{"compound": "Cu2O", "space_group": "Pn-3m", "system": "(111) surface, 7.3 Å film", "method": "DFT (PBEsol)", "nearest-neighbor distance averaged over all atoms [Å]": 1.841, "z_max − z_min of the slab's atomic positions [Å]": 6.208, "shortest interatomic distance d_min [Å]": 1.825}
{"compound": "ScIn2Al2GaN6", "space_group": "No. 8", "method": "DFT (PBE)", "incompressibility [GPa]": 152}
{"compound": "CrHf2CN2(11-20) surface", "space_group": "No. 156", "system": "7.9 Å film", "method": "PET-OMat-S (machine-learned potential)", "surface energy γ [J/m²]": 2.55}
{"compound": "NbW2CN2(100) surface", "space_group": "No. 5", "system": "9.1 Å film", "method": "r2SCAN meta-GGA", "work function φ [eV]": 3.50}
{"compound": "AlBNSb", "space_group": "No. 187", "method": "r2SCAN meta-GGA", "remark": "doubtful", "DOS within ~0.4 eV of E_F [states/eV per atom]": 0.073}
{"compound": "β-Ga2O3(100) surface", "system": "17.9 Å film", "method": "HSE06@PBE", "electron affinity [eV]": 4.36, "observed": "electron affinity 4 eV (single crystal, (100) face, photoemission spectroscopy)"}
{"compound": "HfO2(100) surface", "space_group": "No. 29", "system": "10.4 Å film", "method": "HSE06@PBE", "calculated minimum direct band gap [eV]": 5.977, "observed": "bulk HfO2 (phase not stated): smallest direct gap 5.9 eV"}
{"compound": "CoNi4Si10", "space_group": "No. 71", "system": "neutral Co antisite on the Ni site (Co_Ni) (site 2 of 2), 30-atom cell, from the pure elements", "method": "vdW-DF-cx", "remark": "doubtful: it includes the strain energy of another functional's geometry", "defect formation energy [eV]": -0.77}
{"compound": "TiSn3S7Se", "space_group": "Cm", "system": "sheet, 1 layer", "method": "HSE06 hybrid DFT", "calculated band-gap energy [eV]": 1.33}
{"compound": "InGaSe2", "space_group": "No. 160", "system": "atomically thin sheet, 2 layers", "method": "PBE+D3(BJ)", "remark": "doubtful", "electron affinity [eV]": 4.73}
{"compound": "Na5Cd2As3", "space_group": "No. 139", "system": "neutral Na self-interstitial (Na_i), 30-atom cell, from the pure elements", "method": "LAK", "remark": "doubtful: it includes the strain energy of another functional's geometry", "defect formation energy [eV]": 1.04}
{"compound": "monoclinic ZrO2(001) surface", "space_group": "No. 14", "system": "5.2 Å film", "method": "revPBE", "electron affinity [eV]": 2.89, "observed": "ZrO2 (phase not stated): electron affinity 2.4 eV"}